Computed values

BaWF<sub>6</sub> (Fm-3m) was studied in DFT-r2SCAN (remark: doubtful: the average over energy may be far from the value at the Fermi level itself, and can even change the other way), where its DOS near E<sub>F</sub> (about ±0.2 eV) equals 1.965 states/eV per atom.
Within B3PW91, Ca<sub>2</sub>SnS<sub>3</sub> (P-3m1) is found to have a calculated E<sub>g</sub> (direct) of 2.781 eV.
Within PET-OMAD-S (machine-learned potential), Cu<sub>3</sub>In<sub>3</sub>SiSe<sub>8</sub> (P-4) (cell parameters taken from Cu<sub>3</sub>Ga<sub>3</sub>SiSe<sub>8</sub>) is found to have a lowest zone-centre optic mode frequency (negative when imaginary) of 37.52 cm^-1.
Within mBEEF, TiHf<sub>2</sub>B<sub>6</sub> (P6/mmm) is found to have an enthalpy of formation of -1.0 eV/atom.
ZrRuAl (P-62m) was studied in PET-OMat-S (machine-learned potential), where its second-order elastic constant C<sub>44</sub> equals 71.67 GPa, its Poisson's ratio (Voigt–Reuss–Hill average) equals 0.346, its longitudinal sound velocity v<sub>l</sub> (polycrystalline) equals 5.524 km/s, its transverse sound velocity v<sub>t</sub> of the polycrystalline aggregate equals 2.683 km/s and its θ<sub>D</sub> from elastic constants equals 347.8 K.
potassium azide (R-3m) was studied in DFT (LDA) (remark: without LO-TO splitting), where its top zone-centre optical mode equals 2190 cm^-1. In experiments on KN3 (I4/mcm), the highest zone-centre phonon is 2030 cm⁻¹ (powder, IR spectroscopy).
Ge<sub>2</sub>N<sub>2</sub>S (I4/mmm) was studied in WC, where its lowest zone-centre optic mode frequency (negative when imaginary) equals -215.8 cm^-1.
Within r2SCAN+rVV10, GaAl<sub>2</sub>BP<sub>4</sub> (R3m) (-1.2% (0001) biaxial strain) is found to have a calculated E<sub>g</sub> (direct) of 1.312 eV.
LaLu<sub>3</sub>N<sub>2</sub>Se<sub>2</sub>F<sub>2</sub> (Cm) (-0.5% (010) biaxial strain) was studied in DFT-PBEsol, where its strain energy per atom equals 0.390 meV per atom and its mean in-plane normal stress in the tension-positive convention equals -0.682 GPa.
Within r2SCAN+rVV10, Fe<sub>2</sub>AsPTe<sub>2</sub> (P-1) is found to have a ΔE<sub>mix</sub> vs. P21/c FePTe and P21/c FeAsTe of 6.703 meV per atom.
SnGeSi<sub>4</sub> (P3m1) (+1.6% [0001] uniaxial strain, lateral dimensions fixed) was studied in DFT-PBEsol (remark: without LO-TO splitting), where its top zone-centre optical mode equals 467 cm^-1.
Within LMBJ, Cs<sub>2</sub>Rb<sub>2</sub>Au<sub>2</sub>HCl (P2/m) is found to have a hole effective mass (harmonic mean over directions) of 1.268 m_e.